First-principles data

crystal & space group & system & experiment & theory & result \\
\hline
trigonal GeSi$_5$ & P3m1, no. 156 & - & - & HSE06@PBE & theoretical lowest direct bandgap 2.090 eV \\
hexagonal iron(II) selenide & P6$_3$/mmc, no. 194 & under biaxial strain of -1.5% in the (0001) plane & unstrained FeSe (P63/mmc): volume = 17.02 Å³/atom (diffraction) & PET-OMat-S (machine-learned potential) & mean atomic volume 16.6 Å³ per atom \\
monoclinic W$_2$TiTa & P2/m, no. 10 & - & - & SevenNet-0 (machine-learned potential) & enthalpy of formation -0.18 eV per atom \\
orthorhombic ZrPbS$_3$ & Pnma, no. 62 & under biaxial strain of -2.4% in the (010) plane & unstrained ZrPbS3 (Pnma): volume = 23.63 Å³/atom (diffraction) & DFT-PBE & mean atomic volume 24.1 Å³ per atom \\
trigonal HfSSe & P3m1, no. 156 & under biaxial strain of -0.5% in the (0001) plane & - & B3PW91 & theoretical lowest direct bandgap 2.792 eV \\
orthorhombic In$_4$TeSe$_2$S & Fmm2, no. 42 & - & - & DFT-PBEsol & mean atomic volume 27.1 Å³ per atom \\
rhombohedral KO$_3$Br & R3m, no. 160 & - & volume = 16.95 Å³/atom (diffraction) & PBE+D3 & mean atomic volume 17.6 Å³ per atom \\
cubic cadmium(II) fluoride & - & -3% uniaxial deformation along [110] & unstrained CdF2 (Fm-3m): volume = 13.03 Å³/atom (diffraction) & vdW-DF-C09 & mean atomic volume 13.1 Å³ per atom \\